In experiments on Ba3MgNb2O9 (P-3m1), the volume is 13.64 Å³/atom (diffraction). With r²SCANh, we obtain for Ba3MgNb2O9 (space group P-3m1) a volume of 14 Å³/atom.

When ThS2 (Pnma) is measured, the volume is 22.25 Å³/atom (diffraction). Calculations on cotunnite-type ThS₂ with MACE-MPA-0 (a learned potential that was trained on PBE), at its own relaxed structure and not DFT's yield a volume of 22 Å³/atom.

With LAK, we obtain for DyCuGe (space group P6₃mc) a volume of 19 Å³/atom.

In the lab, AuCl3 (P21/c) shows a volume of 26.81 Å³/atom (diffraction). Calculations on AuCl3 (space group P21/c) with r²SCANh yield a volume of 28 Å³/atom.

Experiment gives NaLiHSiB3O8 (P21/c) a volume of 9.90 Å³/atom (298 K, diffraction). With r²SCAN+rVV10, we obtain for NaLiHSiB3O8 (space group P21/c) a volume of 10 Å³/atom.

When ScRh3 (Pm-3m) is measured, the volume is 14.83 Å³/atom (diffraction). Calculations on ScRh₃ (space group Pm3̄m) with RPBE yield a volume of 15 Å³/atom.

Experiment gives PrH2 (Fm-3m) a volume of 13.80 Å³/atom (diffraction). With RPBE, we obtain for PrH2 (space group Fm-3m) a volume of 15 Å³/atom.

As measured, SeCl4 (C2/c) has a volume of 27.18 Å³/atom (diffraction). With r²SCAN0, we obtain for β-SeCl₄ a volume of 29 Å³/atom.

As measured, TbB4 (P4/mbm) has a volume of 10.22 Å³/atom (diffraction). Calculations on TbB4 (space group P4/mbm) with PBE0 yield a volume of 10 Å³/atom.

Experimentally, MgCO3 (R-3c) has a volume of 9.31 Å³/atom (297 K, diffraction). Calculations on magnesite (MgCO₃) with r2SCAN yield a volume of 9 Å³/atom.

In experiments on TaCl5 (C2/m), the volume is 26.38 Å³/atom (193 K, diffraction). With PBE, we obtain for TaCl₅ (space group C2/m) (remark: it relaxed far from the starting structure) a volume of 36 Å³/atom.

In the lab, K3CdB5O10 (P21/c) shows a volume of 13.75 Å³/atom (296 K, diffraction). Calculations on K₃CdB₅O₁₀ (space group P2₁/c) with HSE06+D3 yield a volume of 13 Å³/atom.

Calculations on LuAg2 (space group I4/mmm) with optB88-vdW yield a volume of 20 Å³/atom.

As measured, RhAs3 (Im-3) has a volume of 18.86 Å³/atom (diffraction). With HSE06, we obtain for RhAs₃ (space group Im3̄) a volume of 19 Å³/atom.

With RPBE, we obtain for Heusler Ru₂MnSi (space group Fm3̄m) a volume of 13 Å³/atom.

When Fe2GeO4 (Fd-3m) is measured, the volume is 10.63 Å³/atom (diffraction). Calculations on Fe₂GeO₄ (space group Fd3̄m) with r²SCAN0 yield a volume of 10 Å³/atom.